Crystal	Space group	System	Functional	Result	experiment
Fe₂Ga₅Si	Pnnm	-	r2SCAN	bulk modulus B0 120 GPa	-
CuGaHfS₃	Cmcm	-	r2SCAN	clamped-ion permittivity ε∞ computed with the r2SCAN functional 10.55	-
Ag2CdGeS4	Pmn21	-	r2SCAN	cell volume per atom 23.0 A^3/atom	-
GeNb₂Te₄	P2₁/c	-	the study of doping limits (r²SCAN+rVV10, against HSE06's band edges)	p-type pinning energy relative to the VBM -1.17 eV; E_CBM − E_pin for n-type doping -0.61 eV	-
Ca2PN3	Cmce	-	r²SCAN+U ΔSCF, scaled to measurement	predicted lowest Ce³⁺ 4f → 5d excitation energy 2.39 eV	-
Ta₃Se₂	I4/mmm	-	r2SCAN	magnetic moment per atom 0.00 Bohr magnetons per atom	-
LuWC₂	Fd-3m	-	r2SCAN	cell volume per atom 11.8 A^3/atom	-
CdAl₂O₄ (cadmium aluminate)	Pnma	-	r2SCAN	ΔHf -2.67 eV atom⁻¹	CdAl2O4 (Fd-3m): formation enthalpy -1917 kJ/mol (298 K, Kubaschewski's thermochemical tables)
(210) C15 LaNi₂ surface	-	NM calculation	r2SCAN	specific surface energy 1.13 J m-2	-
Ni₂Zn₃Si	Fd-3m	-	r2SCAN	ΔHf -0.33 eV atom⁻¹	-
K₂Ca₇	P-3m1	-	PBEsol, harmonic	lowest non-acoustic phonon frequency at Γ using the PBEsol functional (negative values denote imaginary modes) 16 cm-1; GGA-PBEsol frequency of the top Gamma-point phonon excluding the LO shift 155 cm-1; lowest cell-doubling zone-boundary phonon frequency from PBEsol (imaginary frequencies given as negative) 6 cm-1; most negative phonon frequency (PBEsol, 0 if no imaginary modes) 0 cm-1; upper edge of the PBEsol phonon spectrum 159 cm-1; centroid of the PBEsol phonon density of states 99 cm-1	-
HfTi2N3	C2/m	(10-1) surface	r2SCAN	specific surface energy 1.53 J m-2	-